| Crystal | Space group | Case | experiment | Theory | Remark | Result |
|---|---|---|---|---|---|---|
| CrI2 | No. 4 | +4.5% biaxial strain in (010), no Poisson relaxation | - | SCAN | - | calculated E_g 1.0 eV |
| BaSb2Te4 | - | isolated sheet | - | PBE0@PBE | - | EA 4.1 eV |
| Al2CoRu | No. 123 | under 6 GPa pressure | - | GGA-PBEsol | - | mean atomic volume 12 Å3/atom |
| Pd2YSi2 | No. 139 | - | - | MACE-MPA-0 (machine-learned potential) | - | E_form -1.0 eV per atom |
| MoTe2 | - | isolated sheet, biaxial in-plane strain ε = -0.5% | - | r²SCAN | - | E_vac − E_VBM 5.0 eV |
| zinc-blende CdS | No. 216 | - | CdS (P63mc): bulk modulus 62 GPa | r²SCAN | - | bulk modulus K 61 GPa |
| Pt3Zn3Si2 | No. 47 | - | - | LDA | - | E_form -0.4 eV per atom |
| WInAl5O12 | No. 1 | under biaxial strain of -0.5% in the (001) plane | - | HSE06@PBE | - | calculated E_g 4.7 eV |
| Ni2CoLu4 | No. 147 | - | - | GGA-PBE | - | largest on-site spin moment 0.000 μB |
| WTaS3Se | No. 156 | under biaxial strain of +1% in the (0001) plane | - | GGA-PBE | - | density of electronic states g(E) within roughly 0.2 eV on either side of the Fermi level 0.409 states/eV per atom |
| NiCo2VSi2 | No. 31 | - | - | r²SCAN | - | density of electronic states g(E) within roughly 0.4 eV on either side of the Fermi level 0.902 states/eV per atom |
| cubic BaTiO3 | Pm-3m | -2% biaxial strain in the (111) plane | unstrained BaTiO3 (Pm-3m): volume 12.87 Å³/atom (diffraction) | MACE-MPA-0+D3(BJ) (machine-learned potential) | - | mean atomic volume 12 Å3/atom |
| Ag2CdGe | No. 225 | - | - | PW91 | - | density of electronic states g(E) within roughly 0.2 eV on either side of the Fermi level 0.341 states/eV per atom; average Fermi velocity 9.636 10⁵ m/s |
| Ti2HfSr3O9 | No. 123 | under 12 GPa pressure | - | GGA-PBEsol | - | calculated E_g 1.8 eV |
| alpha-WB | - | [110] axis strained uniaxially by -2% | unstrained WB (α-MoB type, tetragonal, I41/amd): a = 3.115, c = 16.92 Å; unstrained WB (δ, tetragonal, I41/amd): density 16 g/cm³ | r²SCAN | - | a 3.104 Å; c-axis lattice parameter 17.03 Å; mass per unit volume 15.76 g/cm^3; mean nearest-neighbour (NN) spacing 2.078 Å; minimum first-shell coordination distance d_min of B 1.876 Å; distance from B to its farthest first-shell neighbor 1.876 Å |
| TiZr2Hf2N5 | No. 71 | - | - | r²SCAN | - | density of electronic states g(E) within roughly 0.2 eV on either side of the Fermi level 0.329 states/eV per atom |
| pyrite IrO2 | - | under biaxial strain of -1% in the (111) plane | - | GGA-PBEsol | - | strain energy per atom 3.732 meV per atom; average of the two in-plane principal stresses (tension taken as positive) -6.361 GPa |
| Bi3SbTe6 | - | sheet, -1.2% biaxial strain in its plane | - | HSE | - | calculated direct band gap 1.565 eV |
| Ag2NiPd | No. 47 | AFM, alternating (010) planes | - | GGA-PBEsol | - | largest on-site spin moment 0.470 μB |
| In2SSe2 | No. 156 | - | - | MACE-MPA-0+D3(BJ) (machine-learned potential) | - | frequency of the lowest Γ-point optical mode (negative values denote imaginary frequencies) -41.42 cm^-1 |
| Mo5Ta3 | No. 47 | under biaxial strain of -3% in the (010) plane | - | PET-MAD-S 1.6 (machine-learned potential) | - | strain energy per atom 29.04 meV per atom; average of the two in-plane principal stresses (tension taken as positive) -10.07 GPa |
| Fe3Si | No. 223 | - | Fe3Si (Fm-3m): formation enthalpy -93.8 kJ/mol (298 K) | WC | doubtful: it includes the strain energy of another functional's geometry | E_form -0.3 eV per atom |
| Hf2SSe3 | - | sheet | - | HSE | - | EA 4.8 eV |
| stannite Cu2MnSnS4 | I-42m | -1.5% uniaxial strain along [100] | - | GGA-PBE | doubtful | σ_uniaxial (tensile > 0) -0.357 GPa |
| K3SbBi2O9 | P4/mmm | - | - | PET-OMat-S (machine-learned potential) | - | bulk modulus K 83 GPa |
| V4KO8 | No. 8 | - | - | PBE+U | - | E_form -2.5 eV per atom |
| Mn3NF12 | No. 229 | - | - | PBE+U | - | E_form -2.0 eV per atom |
| hexagonal GaN | - | - | electronic permittivity 5.35 | GGA-PBEsol | - | frequency of the lowest Γ-point optical mode (negative values denote imaginary frequencies) 136.4 cm^-1; average high-frequency dielectric constant 5.902 |
| Tl2Co3CrSe4 | No. 115 | - | - | rev-vdW-DF2 | doubtful | density of electronic states g(E) within roughly 0.2 eV on either side of the Fermi level 0.516 states/eV per atom; spin polarisation in the vicinity of the Fermi level 40.69 %; largest on-site spin moment 2.593 μB |
| Ge2SnSe2Te | No. 44 | - | - | HSE03 | doubtful: the step to a band edge, which was taken from another method's bands, may not hold here | calculated E_g 0.0 eV |
| Ni8CoFe3 | No. 47 | - | - | EAM (force field) | - | bulk modulus K 160 GPa |
| NbLuO4 | No. 115 | - | - | HSE06@PBE | - | calculated E_g 3.9 eV |